Computed values

epsilon-tetramanganese nitride | HISS | density of states N(E) averaged over approximately EF ± 0.4 eV: 0.495 states/eV per atom | spin polarization P close to the Fermi level: -76.41 % | largest on-site spin moment: 4.213 Bohr magnetons [lab value: ordered moment 3.85 μB (ε, for Mn, 77 K, corner site Mn I (0,0,0), neutron diffraction)]
Al4 Y1 Zn1 in P-3m1 | DFT (PBEsol) | density of states N(E) averaged over approximately EF ± 0.4 eV: 0.469 states/eV per atom
Mo3 Se8 Zr1 in P-3m1 | SOGGA | density of states N(E) averaged over approximately EF ± 0.4 eV: 0.569 states/eV per atom
L12 trinickel aluminide | hybrid DFT (HSE06) | density of states N(E) averaged over approximately EF ± 0.4 eV: 0.234 states/eV per atom | spin polarization P close to the Fermi level: 1.48 % | largest on-site spin moment: 0.515 Bohr magnetons [lab value: ordered moment 0.075 μB (cubic Cu3Au type (L1_2), for Ni, magnetisation)]
Cu3 Ir1 Mg6 Rh2 in C2/m, under an applied pressure of 12 GPa | LDA (VWN) | density of states N(E) averaged over approximately EF ± 0.4 eV: 0.315 states/eV per atom
Al4 As3 B2 N3 in P3m1 | r2SCAN+rVV10+SOC | density of states N(E) averaged over approximately EF ± 0.4 eV: 0.179 states/eV per atom
C4 Cr3 Nb1 in Pm-3m | DFT (PBEsol) | density of states N(E) averaged over approximately EF ± 0.4 eV: 0.868 states/eV per atom | spin polarization P close to the Fermi level: 42.23 % | Voigt–Reuss–Hill shear modulus: 145.6 GPa | polycrystalline Young's modulus (Hill): 365.8 GPa | highest zone-center phonon frequency of the computed cell: 742.4 cm-1 | largest on-site spin moment: 1.236 Bohr magnetons
Fe1 Ge4 Pd2 Ru1 Sr2 in C222 | DFT (r2SCAN) | density of states N(E) averaged over approximately EF ± 0.4 eV: 0.503 states/eV per atom | spin polarization P close to the Fermi level: -16.26 %
Ba4 Cu1 Pt2 Sb4 Zn1 in Imm2 | rev-vdW-DF2 | density of states N(E) averaged over approximately EF ± 0.4 eV: 0.273 states/eV per atom
Al2 Cu2 Mo1 V1 in P4mm | r2SCAN+SOC | density of states N(E) averaged over approximately EF ± 0.4 eV: 0.470 states/eV per atom | energy of mixing ΔE_mix (reference states: VCuAl and MoCuAl, both in space group P4/nmm): -6.732 meV/atom
Ca8 Ge1 P2 Sn1 in I4/mmm, under an applied pressure of 3 GPa | DFT-LDA | density of states N(E) averaged over approximately EF ± 0.4 eV: 0.378 states/eV per atom
As2 Ba1 Co2 in Fmmm | PBEsol+SOC | density of states N(E) averaged over approximately EF ± 0.4 eV: 0.856 states/eV per atom
W2TiMoS8 in Pmm2 | MS-B86bl | density of states N(E) averaged over approximately EF ± 0.4 eV: 0.265 states/eV per atom
ScZrFeCo in P4mm | r2SCAN+rVV10 | density of states N(E) averaged over approximately EF ± 0.4 eV: 0.426 states/eV per atom
Co2 Gd2 Ge1 Si5 in Amm2 | HISS | density of states N(E) averaged over approximately EF ± 0.4 eV: 0.220 states/eV per atom | spin polarization P close to the Fermi level: 2.86 % | largest on-site spin moment: 7.073 Bohr magnetons | energy of mixing ΔE_mix (reference states: GdCoSi3 and GdCoGe3, both in space group I4mm): -1.114 meV/atom
Al1 In2 Pd9 in Immm | DFT (PBEsol) | density of states N(E) averaged over approximately EF ± 0.4 eV: 0.557 states/eV per atom
La3 Tl2 Zn1 in P-3m1 | DFT (PBEsol) | density of states N(E) averaged over approximately EF ± 0.4 eV: 0.953 states/eV per atom | energy of mixing ΔE_mix (reference states: LaTl and LaZn, both in space group Pm-3m): 23.04 meV/atom
Al1 Ir1 Pt1 Ta1 in R3m | DFT (r2SCAN) (remark: doubtful: it relaxed to a cell whose proportions differ from the given one's by over 8%) | density of states N(E) averaged over approximately EF ± 0.4 eV: 0.508 states/eV per atom | highest zone-center phonon frequency of the computed cell: 332.2 cm-1
S1 Sc3 Se2 in Cmcm | WC | density of states N(E) averaged over approximately EF ± 0.4 eV: 0.681 states/eV per atom
Y6Zn4AlGa in C2/m | hybrid DFT (HSE06) | density of states N(E) averaged over approximately EF ± 0.4 eV: 0.568 states/eV per atom | energy of mixing ΔE_mix (reference states: Y3Zn2Ga and Y3Zn2Al, both in space group P-3m1): -0.239 meV/atom
δ1-molybdenum mononitride | DFT (PBEsol) | density of states N(E) averaged over approximately EF ± 0.4 eV: 0.537 states/eV per atom | Voigt–Reuss–Hill shear modulus: 184.7 GPa | polycrystalline Young's modulus (Hill): 476.5 GPa | elastic stiffness constant C11: 650.5 GPa | elastic stiffness constant C12: 192.4 GPa | elastic stiffness constant C13: 241.1 GPa [lab value: MoN (P63mc): shear modulus 190 GPa (ultrasonic sound velocities)]
W3S8O in Cmmm, at 2 GPa | r2SCAN-L | density of states N(E) averaged over approximately EF ± 0.4 eV: 0.501 states/eV per atom
Pd4 Ta1 Ti1 Zn2 in Cmmm | PBEsol+SOC | density of states N(E) averaged over approximately EF ± 0.4 eV: 0.731 states/eV per atom | largest on-site spin moment: 0.309 Bohr magnetons | largest absolute orbital contribution to an atom's magnetic moment: 0.009 Bohr magnetons
Ba4 Ge4 Mg1 Zn3 in I-42m | optB88-vdW | density of states N(E) averaged over approximately EF ± 0.4 eV: 0.171 states/eV per atom